Computed values

r²SCAN+rVV10 gives a two-dimensional crystal of Sn₃BiSb₅Te₁₂ an electron affinity of 4.25 eV.
PBE0 predicts that In4AlP2Sb3 (Imm2) (-0.5% biaxial strain in the (001) plane) has a theoretical smallest direct gap of 1.196 eV.
DFT (r2SCAN) gives silver metasilicate (Ag₂SiO₃) (Cmcm) a theoretical smallest direct gap of 1.300 eV.
PET-OMat-S (machine-learned potential) gives CaNi2GaSi (I4mm) a bulk modulus of 87 GPa.
DFT (PBEsol) predicts that WTiSi₂ (Imm2) (uniaxial strain ∥ [001]: -1%) has a longest distance from W to its first shell of neighbours of 3.091 Å and a mean transverse strain of 0.251 %.
PBE+D3(BJ) predicts that B1 barium monoselenide has a theoretical band gap of 1.89 eV. In experiments on it, the band gap is 3.42 eV (NaCl type, single crystal, 2 K, indirect, X conduction band to Gamma valence band).
DFT (LDA) gives rocksalt lanthanum monotelluride an elastic constant C44 of 7.16 GPa.
DFT (PBEsol) predicts that Pb₃Zr₂TiO₉ (Pm) has a volume of 13.9 Å³/atom.
DFT (PBE) predicts that FeIrMn₂ (Fm3̄m) (uniaxial strain ∥ [001]: +1%) has a density of 11.65 g/cm³, a mean distance to the nearest neighbour of 2.549 Å, a shortest distance from Mn to its first shell of neighbours of 2.549 Å, a longest distance from Mn to its first shell of neighbours of 2.549 Å and a mean transverse strain of -0.424 %.
SevenNet-0+D3(BJ) (machine-learned potential) gives digold sulfide (Au₂S) (Pn3̄m) a volume of 24.3 Å³/atom. In the lab, Au2S (Pn-3m) shows a volume of 21.09 Å³/atom (diffraction).
Tersoff (force field) gives GeSi₃ (P6̄m2) ((112̄0) in-plane biaxial strain of +1.5%) a volume of 21.1 Å³/atom.
MEAM (force field) predicts that Nb (Im-3m) (at 12 GPa) has a volume of 16.9 Å³/atom. In experiments on Nb (Im-3m) at ambient pressure, the volume is 17.98 Å³/atom (diffraction).